First-principles data

## Co3Pd [Pmmn]
TASK results
density of states N(E) averaged over approximately EF ± 0.2 eV: 0.523 states/eV per atom
spin polarization ratio near the Fermi energy: -63.40 %
maximum site-projected spin moment: 1.987 μB

## rhombohedral Mn5Ga2C3 [R-3m], on the lattice of Ti5Ga2C3
r2SCAN results
density of states N(E) averaged over approximately EF ± 0.2 eV: 0.450 states/eV per atom
spin polarization ratio near the Fermi energy: 10.06 %
maximum site-projected spin moment: 3.046 μB

## monoclinic Hf2ReS3Se3 [Cm]
r²SCAN+D3(BJ) results
density of states N(E) averaged over approximately EF ± 0.2 eV: 0.169 states/eV per atom

## tetragonal ZrWGe [P4/nmm]
mBEEF results
density of states N(E) averaged over approximately EF ± 0.2 eV: 0.619 states/eV per atom

## tetragonal Ti5Fe4Au [P4/mmm]
HSE06 results
density of states N(E) averaged over approximately EF ± 0.2 eV: 0.362 states/eV per atom

## monoclinic ordered In0.5GaAl0.5PN [P2], +2% uniaxial strain along [010]
AM05 results
density of states N(E) averaged over approximately EF ± 0.2 eV: 0.086 states/eV per atom

## FePd2PtNi4 [Pmmm]
HISS results
density of states N(E) averaged over approximately EF ± 0.2 eV: 0.253 states/eV per atom
spin polarization ratio near the Fermi energy: -9.99 %
maximum site-projected spin moment: 3.551 μB

## IrPb2 [C2/m]
TM results
density of states N(E) averaged over approximately EF ± 0.2 eV: 0.534 states/eV per atom

## trigonal Zr3VIn2C2 [P3m1]
AM05 results
density of states N(E) averaged over approximately EF ± 0.2 eV: 0.399 states/eV per atom

## trigonal Mn6O [P-31m]
r2SCAN results
density of states N(E) averaged over approximately EF ± 0.2 eV: 1.034 states/eV per atom

## TiRh [P4/mmm]
HSE06 results
remark: doubtful: the average over energy may be far from the value at the Fermi level itself, and can even change the other way
density of states N(E) averaged over approximately EF ± 0.2 eV: 0.744 states/eV per atom

## trigonal IrCo4Ni3 [P3m1]
r2SCAN results
density of states N(E) averaged over approximately EF ± 0.2 eV: 0.953 states/eV per atom
spin polarization ratio near the Fermi energy: -60.48 %
Voigt–Reuss–Hill shear modulus: 107.2 GPa
VRH-averaged elastic modulus E: 278.0 GPa
elastic stiffness constant C11: 406.7 GPa
elastic stiffness constant C12: 172.5 GPa

## InGaNSb [P3m1]
WC results
remark: doubtful: the k-mesh, or the interpolation on it, may be too coarse
density of states N(E) averaged over approximately EF ± 0.2 eV: 0.273 states/eV per atom

## tetragonal Hf2Ge [I4/mcm], +0.8% biaxial strain in the (110) plane
PBEsol results
remark: doubtful
density of states N(E) averaged over approximately EF ± 0.2 eV: 0.410 states/eV per atom

## Co5Ga4Al [P4/mmm], +1.5% uniaxial strain along [110]
r²SCAN+rVV10 results
remark: doubtful: the average over energy may be far from the value at the Fermi level itself, and can even change the other way
density of states N(E) averaged over approximately EF ± 0.2 eV: 0.557 states/eV per atom

## L21 MnCo2Ge, +3% biaxial strain in the (001) plane
r2SCAN results
density of states N(E) averaged over approximately EF ± 0.2 eV: 0.358 states/eV per atom
average Fermi velocity: 5.002 10⁵ m/s
spin polarization ratio near the Fermi energy: 66.70 %
maximum site-projected spin moment: 3.296 μB
orbital part of the moment on the most strongly magnetic element: 0.012 μB
energy difference ΔE with respect to the unstrained lattice: 17.67 meV atom⁻¹
measured: unstrained MnCo2Ge (Fm-3m): ordered moment = 3.25 μB (for Mn, XMCD)

## tetragonal ordered Sn0.625Si0.375 [P-4m2]
r2SCAN results
density of states N(E) averaged over approximately EF ± 0.2 eV: 0.079 states/eV per atom
Voigt–Reuss–Hill shear modulus: 32.12 GPa
VRH-averaged elastic modulus E: 81.07 GPa
elastic stiffness constant C11: 100.7 GPa
elastic stiffness constant C12: 30.49 GPa
elastic stiffness constant C13: 40.01 GPa

## orthorhombic copper germanide, +1% uniaxial strain along [100]
SOGGA11 results
density of states N(E) averaged over approximately EF ± 0.2 eV: 0.279 states/eV per atom

## orthorhombic CaCuO2 [Cmmm], +1.5% uniaxial strain along [001], other dimensions held
vdW-DF-cx results
density of states N(E) averaged over approximately EF ± 0.2 eV: 0.265 states/eV per atom

## monoclinic Pd3Se4 [C2/m], -0.5% uniaxial strain along [100]
WC results
density of states N(E) averaged over approximately EF ± 0.2 eV: 0.466 states/eV per atom

## MoAs2 [C2/m], +1.2% biaxial strain in the (001) plane
PBEsol results
density of states N(E) averaged over approximately EF ± 0.2 eV: 0.379 states/eV per atom
energy difference ΔE with respect to the unstrained lattice: 4.310 meV atom⁻¹
mean biaxial stress (tension positive): 3.409 GPa

## Ta4CoRh [F-43m]
HSE06 results
remark: not the ground state; doubtful
density of states N(E) averaged over approximately EF ± 0.2 eV: 0.371 states/eV per atom
Voigt–Reuss–Hill shear modulus: 72.76 GPa
VRH-averaged elastic modulus E: 192.4 GPa
elastic stiffness constant C11: 241.2 GPa
elastic stiffness constant C12: 149.5 GPa
elastic stiffness constant C44: 99.16 GPa

## monoclinic ordered ZrIrAl1.5Ga0.5 [Cm], +1% biaxial strain in the (010) plane
mBEEF results
density of states N(E) averaged over approximately EF ± 0.2 eV: 0.442 states/eV per atom

## cubic AsSb [Fm-3m]
r²SCAN+rVV10 results
remark: doubtful: the k-mesh, or the interpolation on it, may be too coarse
density of states N(E) averaged over approximately EF ± 0.2 eV: 0.292 states/eV per atom
average Fermi velocity: 7.564 10⁵ m/s